First-principles data

When ZrSnSi2O8 in I-4 (-3% biaxial strain in the (001) plane) is calculated with hybrid DFT (HSE06), the computed smallest direct gap is 5.133 eV and the median energy of the optical transitions is 12.12 eV. We ran mBEEF on CuTeAsSe in R3m and found that its computed smallest direct gap is 0.586 eV. We ran HSE12s on cubic TiS2 and found that its computed smallest direct gap is 0.332 eV. We ran OFR2 on MgHg2ZnTe4 in P-4m2 (-0.5% uniaxial strain along [001]) and found that its computed smallest direct gap is 0.503 eV. In experiments on unstrained MgTe (F-43m), the band gap is 3.5 eV (quoted in the Experimental column of Table 1). When B8 MgTe (+1% uniaxial strain along [11-20]) is calculated with LC-ωPBE, the computed smallest direct gap is 7.239 eV. We ran HSE06+D3(BJ) on rhombohedral As4 S3 in No. 166 and found that its computed smallest direct gap is 0.305 eV. When TlInSe2 (I4/mcm) is measured, the smallest direct gap is 1.36 eV (TlSe type, single crystal, forbidden direct transition, extrapolated to zero pressure, optical absorption). When tetragonal TlInSe2 in I4/mcm is calculated with HSE06@PBE, the computed smallest direct gap is 1.128 eV. We ran GW (G0W0@r²SCAN) on orthorhombic As2 Ba2 Hg1 in No. 36 and found that its computed smallest direct gap is 0.562 eV.